According to PBEsol, BaMn4O7 (P63/m) (remark: not the ground state) has an E_form of -1.9 eV per atom. According to r2SCAN, W3BC3 (Imm2) has an E_form of 0.8 eV per atom. According to PET-MAD-S 1.6 (machine-learned potential), Sr3Mg2Ag2As4 (P-3m1) has an E_form of -1.0 eV per atom. At the MACE-MPA-0 (machine-learned potential) level, FePb (P6/mmm) shows an E_form of 0.4 eV per atom. At the SevenNet-l3i5 (machine-learned potential) level, Sr3PbCu2O6 (P-1) (P-1 order with 44% unlike pairs) shows an E_form of -1.8 eV per atom. According to PBEsol, Mn2IrCo2NiAl2 (Imma) has an E_form of -0.4 eV per atom. At the HSE06 level, CaHg3STe3 (Amm2) shows an E_form of -0.5 eV per atom. At the PBEsol+D3 level, C8H14O6Se2 (P-1) shows an E_form of -0.5 eV per atom. According to RPA@PBEsol, TaPd (P4/nmm) (remark: doubtful: it includes the strain energy of another functional's geometry) has an E_form of -0.4 eV per atom. At the RPA@PBEsol level, D03 Fe3Al (remark: doubtful: it includes the strain energy of another functional's geometry) shows an E_form of -0.1 eV per atom. Experiment gives it a formation enthalpy of -78 kJ/mol, or -0.202 eV/atom (assessed experimental data). At the HSE06 level, CdPtF6 (P-31c) (remark: doubtful: it includes the strain energy of another functional's geometry) shows an E_form of -1.8 eV per atom. At the HSE06 level, ordered V3Sn0.5Si0.5 (Pm-3) shows an E_form of -0.3 eV per atom.